Simulation summary

Compound, Symmetry, System, observed, Theory, Remark, Result
GdFeO3, Pnma, -, -, revPBE, the highest of several in any direction, ωLO(q → 0) 524 cm⁻¹
tetragonal Zn3P2, -, -, "a = 8.097, c = 11.45 Å (tetragonal)", AM05, -, unit-cell parameter a 7.988 Å; c-axis lattice parameter 11.228 Å
KAg2SbS4, "I-42m, No. 121", -, volume 25.01 Å³/atom (diffraction), vdW-DF2, -, atomic volume 28.2 Å³/atom
AuCl3, "P21/c, No. 14", -, -, DFT (r2SCAN), -, cohesive energy E_coh 2.21 eV atom⁻¹
pyrite-type RhSe2, "Pa-3, No. 205", -, -, DFT (r2SCAN), -, total magnetic moment per atom 0.00 Bohr magnetons per atom
Cd2SnO4, "Pbam, No. 55", -, -, LAK, -, formation enthalpy -1.60 eV atom⁻¹
half-Heusler TiCoSn, -, -, volume 17.97 Å³/atom (diffraction), r2SCANh, -, atomic volume 17.6 Å³/atom
YPtSb, "F-43m, No. 216", -, -, hybrid DFT (HSE06), -, formation enthalpy -1.43 eV atom⁻¹
IrGe, "Pnma, No. 62", -, volume 15.37 Å³/atom (diffraction), MS2, -, atomic volume 15.2 Å³/atom
KZn4(BO3)3, P2/c, -, -, B3LYP, -, calculated direct gap Eg^dir 4.94 eV
TaCl5, C2/m, -, -, DFT (r2SCAN), -, cohesive energy E_coh 3.97 eV atom⁻¹
Pb, Fm-3m, -, "shear modulus 5.59 GPa (cast), Young's modulus 16 GPa, Poisson's ratio 0.42 (approximate value), C11 48.8 GPa (single crystal, 293 K, isothermal), C12 42.31 GPa (fcc, single crystal, 296 K, adiabatic)", BLYP, -, polycrystalline shear modulus G 8.02 GPa; orientation-averaged Young's modulus 22.2 GPa; isotropic transverse contraction ratio 0.383; C11 38.1 GPa; C12 28.4 GPa; C13 28.4 GPa
rock-salt CaS, Fm-3m, -, "formation enthalpy -482 kJ/mol, or -2.5 eV/atom (cubic)", RPBE, -, formation enthalpy -2.08 eV atom⁻¹
Co2B, "I4/mcm, No. 140", -, "a = 5.006, c = 4.212 Å (tetragonal)", r2SCAN0, -, unit-cell parameter a 5.164 Å; c-axis lattice parameter 4.182 Å
cubic CdF2, -, on the r2SCAN structure, "electronic permittivity 2.4 (fluorite, 80 K)", DFT (PBEsol), on the structure from r²SCAN, optical permittivity ε_opt 2.91
TlBiS2, "R-3m, No. 166", -, band gap 0.4 eV, DFT (PBE), -, calculated direct gap Eg^dir 0.50 eV